We ran DD-r²SCANH on a substitutional P impurity at the O site (3-fold site) in BiMg2AsO6 in Cmcm, No. 63 (8.33% P) (remark: doubtful: a missing or small moment may come from starting with too little spin, or none) and found that its calculated maximum bandgap in the neighbourhood of the Fermi energy is 2.072 eV, its calculated ε(lowest unoccupied) − ε(highest occupied) is 0.000 eV, its total spin magnetic moment of the cell is 0.000 Bohr magnetons and its maximum site-projected spin moment is 0.000 Bohr magnetons.
When a substitutional Te impurity at the Al site in 2H-AlAgO2 (1 in 8) is calculated with HSE06 hybrid DFT, the calculated maximum bandgap in the neighbourhood of the Fermi energy is 1.171 eV and the calculated ε(lowest unoccupied) − ε(highest occupied) is 0.000 eV. Experimentally, undoped AlAgO2 (Pna21) has a band gap of 2.95 eV (powder).
We ran BEEF-vdW on Zr substituting for Y in Y2ScAlN4 in C2/m (1 in 8) (remark: doubtful: it includes the strain energy of another functional's geometry) and found that its substitutional energy is -0.43 eV.
We ran DFT (PBEsol) on a neutral Ru vacancy in Y3Ru2Al9 in Immm (28-atom cell) and found that its density of states N(E) averaged over approximately EF ± 0.4 eV is 0.427 states/eV per atom.